{"compound": "Ca2ZnO3", "space_group": "Immm", "method": "r2SCAN", "atomic volume [Å^3/atom]": 12.4}
{"compound": "ScPd6Sn2", "space_group": "P-62m", "method": "PET-MAD-S 1.6 (machine-learned potential)", "atomic volume [Å^3/atom]": 16.9}
{"compound": "KLiZnO2", "space_group": "C2/m", "system": "+1.2% uniaxial strain along [001]", "method": "r2SCAN", "atomic volume [Å^3/atom]": 12.8}
{"compound": "WMoGeSi3", "space_group": "P4mm", "system": "+1.5% (001) biaxial strain", "method": "PET-MAD-S 1.6 (machine-learned potential)", "atomic volume [Å^3/atom]": 14.1}
{"compound": "MoCrPt6", "space_group": "P4/mmm", "method": "MACE-MPA-0 (machine-learned potential)", "atomic volume [Å^3/atom]": 15.4}
{"compound": "C3H6N8", "space_group": "P-1", "system": "at 1.5 gigapascals", "experimental value": "C3H6N8 (P-1) at ambient pressure: volume = 8.57 Å³/atom (150 K, diffraction)", "method": "PET-OMat-S+D3(BJ) (machine-learned potential)", "atomic volume [Å^3/atom]": 8.0}
{"compound": "CrRuIrGa", "space_group": "R3m", "system": "ε_[1-100] = -2%, uniaxial", "method": "PET-OMat-S (machine-learned potential)", "atomic volume [Å^3/atom]": 13.7}
{"compound": "C10H16N2O8Pd", "space_group": "P1", "experimental value": "volume = 8.65 Å³/atom (200 K, diffraction)", "method": "rVV10", "atomic volume [Å^3/atom]": 8.5}
{"compound": "CdMg7S6Se2", "space_group": "P3m1", "method": "HSE06", "atomic volume [Å^3/atom]": 23.9}
{"compound": "CdCoO2", "space_group": "P4/mmm", "method": "r2SCAN", "atomic volume [Å^3/atom]": 11.6}
{"compound": "TaTiSi", "space_group": "P4/nmm", "method": "LDA", "atomic volume [Å^3/atom]": 15.9}
{"compound": "YAu4Ga", "space_group": "Cmmm", "method": "PBEsol", "atomic volume [Å^3/atom]": 19.1}
{"compound": "PtAg3Au3In5", "space_group": "P3m1", "method": "PET-OMat-S (machine-learned potential)", "atomic volume [Å^3/atom]": 22.5}
{"compound": "Nb2Mn3Co", "space_group": "R-3m", "method": "MACE-MPA-0 (machine-learned potential)", "atomic volume [Å^3/atom]": 13.0}
{"compound": "ScTiTaO6", "space_group": "P-31c", "method": "r2SCAN", "atomic volume [Å^3/atom]": 11.4}
{"compound": "MnFe3Ga4", "space_group": "P4/mmm", "method": "PBEsol", "atomic volume [Å^3/atom]": 11.8}
{"compound": "W2TiMoS8", "space_group": "P3m1", "system": "+1.6% (0001) biaxial strain", "method": "r2SCAN+rVV10", "atomic volume [Å^3/atom]": 18.8}
{"compound": "ZrW2MoSe3S5", "space_group": "Pm", "system": "ε_[100] = +0.5%, uniaxial", "method": "rev-vdW-DF2", "atomic volume [Å^3/atom]": 19.9}
{"compound": "C2N2S", "space_group": "Cmce", "experimental value": "C2N2S (Pbca): volume = 18.88 Å³/atom (diffraction)", "method": "HSE06+D3", "atomic volume [Å^3/atom]": 20.3}
{"compound": "NiO2", "space_group": "P63mc", "method": "rVV10", "atomic volume [Å^3/atom]": 10.0}
{"compound": "HfZrTiWS8", "space_group": "P2/m", "method": "r2SCAN+rVV10", "atomic volume [Å^3/atom]": 20.4}
{"compound": "Ag5Cu3", "space_group": "P2/m", "system": "-0.8% (001) biaxial strain", "method": "r2SCAN", "atomic volume [Å^3/atom]": 15.0}
{"compound": "Sc2Ni9Ga", "space_group": "P4/mmm", "system": "+1.2% (001) biaxial strain", "method": "HSEsol", "remark": "doubtful", "atomic volume [Å^3/atom]": 11.8}
{"compound": "CaLaAuCd", "space_group": "F-43m", "method": "PBEsol", "atomic volume [Å^3/atom]": 25.9}
{"compound": "CoPt2Cu2", "space_group": "P-3m1", "system": "ε_[0001] = -2.4%, uniaxial", "method": "PBEsol", "atomic volume [Å^3/atom]": 12.8}
{"compound": "Ni2Se", "space_group": "Cmcm", "system": "-2% uniaxial strain along [001]", "method": "r2SCAN+rVV10", "atomic volume [Å^3/atom]": 15.1}
{"compound": "TaPd7", "space_group": "C2/m", "method": "r2SCAN", "atomic volume [Å^3/atom]": 15.1}
{"compound": "C2H5N11O2", "space_group": "P-1", "experimental value": "volume = 10.44 Å³/atom (153 K, diffraction)", "method": "rVV10", "atomic volume [Å^3/atom]": 10.3}
{"compound": "Cd4HfSiO8", "space_group": "P2/m", "method": "PBEsol", "atomic volume [Å^3/atom]": 12.0}
{"compound": "ZrAu2Al", "space_group": "P63/mmc", "system": "-0.8% biaxial strain in the (0001) plane", "method": "r2SCAN", "atomic volume [Å^3/atom]": 18.3}
{"compound": "HfZrAg8", "space_group": "C2/m", "system": "+2.4% uniaxial strain along [100]", "method": "HSE06", "atomic volume [Å^3/atom]": 18.4}
{"compound": "MgZn5S4Se2", "space_group": "P3m1", "system": "at 2 gigapascals", "method": "HSE06", "atomic volume [Å^3/atom]": 20.9}